We ran r2SCAN on a neutral N vacancy (next to 6 Hf) in Hf4TiN5 (I4/mmm) (50-atom cell) and found that its electronic density of states near the Fermi level (within about 0.4 eV) is 0.330 states/eV per atom.
When the orthorhombic indium monosulfide(010) surface (10.7 Å film) is calculated with PBEsol, the average distance from each atom to its closest neighbor is 2.572 Å, the film thickness t from the outermost nuclear positions is 7.984 Å and the smallest interatomic separation is 2.531 Å.
When MoHfN2 (P-6m2) is calculated with PBEsol (remark: without LO-TO splitting), the highest Γ-point phonon frequency is 552 cm^-1.
We ran PET-OMAD-S (machine-learned potential) on alpha-tin (Fd-3m) and found that its V/N is 35 A^3/atom. Experiment gives it a volume of 34.19 Å³/atom (diffraction).
When a Ge-on-Al substitution (GeAl) in AlGa3As3Sb (Pm) (1 in 4) is calculated with PBEsol, the calculated energy gap between occupied and unoccupied states is 0.000 eV.
We ran PBEsol on a neutral Nb-site vacancy (VNb) (site 1 of 2) in Nb2TaK3O9 (P4mm) (30-atom cell) (remark: doubtful: the moment doesn't fit the electron count, so bands are partly filled on this k-mesh) and found that its total spin magnetic moment of the cell is 4.874 Bohr magnetons and its largest local spin magnetic moment μ_spin is 0.853 Bohr magnetons.
We ran r2SCAN on a 2D sheet of SnZrS4 (P2/m) (3 layers) and found that its ionization potential (IP) is 6.9 eV.
When NbTi3HfN5 (Imm2) is calculated with r2SCAN, the electronic density of states near the Fermi level (within about 0.4 eV) is 0.425 states/eV per atom.
We ran LDA on a vanadium-on-Hf substitution (site 1 of 2) in ZrHf3O8 (Pmm2) (1 in 6) (remark: doubtful) and found that its energy of substitution is 4.5 eV.
When Cu2AlGaO4 (P-3m1) is calculated with PBE, the calculated widest band gap in the vicinity of the Fermi level is 1.210 eV and the calculated energy gap between occupied and unoccupied states is 1.210 eV. Experiment gives CuAl0.5Ga0.5O2 (alloy, R-3m) a band gap of 2.84 eV (optical absorption).
We ran LDA on the GeSiO4(010) surface (Cmmm) (12.4 Å film) (remark: doubtful: it includes the strain energy of another functional's geometry) and found that its E_surf is 1.3 J/m^2.
When MgZnO2 (P3m1) is calculated with optB86b-vdW, the calculated minimum direct band gap is 1.832 eV. Experiment gives MgZnO2 (alloy, P63mc) a band gap of 4.5 eV (film).
We ran r2SCAN+D3(BJ)-ATM+SOC on beta-indium monoselenide and found that its V/N is 30 A^3/atom.
We ran revPBE on the orthorhombic nickel germanide(001) surface (8.6 Å film) and found that its E_vac − E_F is 4.4 eV.
We ran revPBE on the IrLaGe3(100) surface (I4mm) (8.9 Å film) (remark: doubtful: it includes the strain energy of another functional's geometry) and found that its E_surf is 0.9 J/m^2.
We ran PBE on AlGaNP (P3m1) and found that its cell length a is 3.544 Å and its lattice constant c is 5.857 Å.
When the (11-20) surface of SrZn2Sb2 (P-3m1) (6.8 Å film) is calculated with PBEsol (remark: doubtful: it includes the strain energy of another functional's geometry), the E_surf is 0.6 J/m^2.
When a neutral Na-site vacancy (VNa) (4-fold site) in phase III sodium sulfate (28-atom cell) is calculated with PBEsol, the average outward relaxation of the first-neighbor shell around the defect is 0.055 Å and the largest displacement magnitude among host-lattice atoms is 0.123 Å.
When the (010) surface of lautite (CuAsS) (Pnma) (5.7 Å film) is calculated with PBE, the average distance from each atom to its closest neighbor is 2.222 Å, the film thickness t from the outermost nuclear positions is 4.092 Å and the smallest interatomic separation is 2.176 Å.
We ran HSE06@PBE on lutetium niobate (P2_1) and found that its calculated minimum direct band gap is 5.053 eV.
We ran MACE-MPA-0+D3(BJ) (machine-learned potential) on a neutral Zr-site vacancy (VZr) in zirconium germanate (I4_1/a) (24-atom cell, from the pure elements) and found that its E_form is 16.4 eV.
We ran SCAN on B1 zirconium nitride and found that its electronic density of states near the Fermi level (within about 0.2 eV) is 0.316 states/eV per atom and its average band velocity magnitude at E_F is 10.63 10⁵ m/s.
We ran r2SCAN+SOC on ThPTe (P4/nmm) and found that its V/N is 27 A^3/atom.
We ran PBE on Sr2FeO4 (I4/mmm) and found that its net spin moment is 0.5 μB per atom.